Simulation summary

Within HSE, ZrNa2Br6 [P-31m] is found to have a calculated smallest direct band-gap energy E_g,dir of 3.85 eV.
Within r²SCAN, ordered Cs0.5Na1.5ThF6 [P3] is found to have an incompressibility of 26 GPa.
Within HSE06, on the structure from HSEsol, AlNaS2 [R-3m] is found to have an optical dielectric constant ε_∞ calculated with HSE06 of 4.76.
Ru2TaTi [Fm-3m] was studied in GGA-PBE, where its elastic shear modulus equals 77.9 GPa and its Young's modulus (Y) equals 210 GPa.
PbCdNa [Pnma] was studied in r²SCAN, where its theoretical density equals 6.84 g/cc, its formation energy ΔE_cp relative to the most competing phases equals 24 meV atom⁻¹, its cohesive energy (E_coh) equals 1.82 eV/atom and its Fermi-level density of states equals 0.32 per eV per atom.
Ni3Mn2La [P6/mmm] was studied in r²SCAN, where its total magnetic moment per atom equals 1.41 Bohr magnetons per atom.
orthorhombic MgLiN was studied in r2SCAN+rVV10, where its total magnetic moment per atom equals 0.00 Bohr magnetons per atom.
Within r2SCAN+rVV10, Mn2O3 [R-3] is found to have a total magnetic moment per atom of 0.00 Bohr magnetons per atom.
tetragonal ReCsO4 [I4_1/a] was studied in HSE, where its calculated smallest direct band-gap energy E_g,dir equals 5.96 eV.
Within r2SCAN+U, NiMgF5 [P-1] is found to have a volume of 11.1 A^3/atom.
Ir3Ge7-type Mo3Sb7 was studied in r2SCAN+D4, where its E_f equals -0.03 eV/atom.
NiLa2N2 [I4/mmm] was studied in r²SCAN, where its calculated energy band gap equals 0.00 eV.
Li15Mn7SbO24 [C2] was studied in r2SCAN+U (remark: the magnetic order is undecided), where its maximum atomic magnetic moment μ_max equals 2.62 μ_B.
Within HSE, W2Al2Sr3O12 [P-4m2] is found to have a calculated energy band gap of 4.00 eV.
LiLa2MoO6 [P21/c] was studied in r2SCAN+U, where its E_f equals -3.03 eV/atom.
Co2CdO4 spinel was studied in r²SCAN, where its theoretical density equals 6.73 g/cc, its formation energy ΔE_cp relative to the most competing phases equals -10 meV atom⁻¹ and its cohesive energy (E_coh) equals 4.44 eV/atom.
Experimentally, UAsS (P4/nmm) has a volume of 20.41 Å³/atom (diffraction). UAsS [I4/mmm] was studied in r2SCAN+rVV10, where its volume equals 21.1 A^3/atom.
ordered CrW0.5Mo0.5O4 [C2] was studied in r²SCAN, where its calculated energy band gap equals 0.18 eV.
NaMn4AsS3 [P4mm] was studied in r²SCAN, where its volume equals 21.6 A^3/atom.
Ti7C4O6 [R-3m] was studied in r2SCAN+rVV10, where its E_f equals -2.13 eV/atom.
Hf2Ba3GeO9 [P6_3/mmc] was studied in r2SCANh, where its E_f equals -3.27 eV/atom.
Within r2SCAN+rVV10, VOBr [Pmmn] is found to have an E_f of -2.00 eV/atom.
MgSm2O2Se2 [P4_2/nmc] was studied in GGA-PBE, where its theoretical density equals 5.89 g/cc and its formation energy ΔE_cp relative to the most competing phases equals 33 meV atom⁻¹.
Within r²SCAN, FeMnKAs2 [I-4m2] is found to have an E_f of -0.51 eV/atom.
Experimentally, CuCa2O3 (Immm) has a density of 4.21 g/cm³ (single crystal, X-ray density). CuCa2O3 [Immm] was studied in GGA-PBEsol, where its theoretical density equals 4.34 g/cc.
Mo2VSi6 [Fmmm] (NM calculation) was studied in r²SCAN, where its theoretical density equals 5.79 g/cc, its cohesive energy (E_coh) equals 5.32 eV/atom and its Fermi-level density of states equals 0.35 per eV per atom.
Within r²SCAN, Zn2Ca [Fd-3m] is found to have a theoretical density of 4.82 g/cc, a formation energy ΔE_cp relative to the most competing phases of 42 meV atom⁻¹ and a Fermi-level density of states of 0.50 per eV per atom.
SiPNCl6 [P1] was studied in r2SCAN+D4, where its calculated smallest direct band-gap energy E_g,dir equals 4.48 eV.
BiLi2Na [Fm-3m] was studied in HSE, where its calculated smallest direct band-gap energy E_g,dir equals 1.13 eV.
Within r²SCAN, AlMnU [Imma] is found to have a maximum atomic magnetic moment μ_max of 2.94 μ_B.
NiCaO2 [R-3m] was studied in r2SCAN+U, where its calculated energy band gap equals 3.91 eV.
Within HSE, MoBeO4 [I-4] is found to have a calculated energy band gap of 5.55 eV.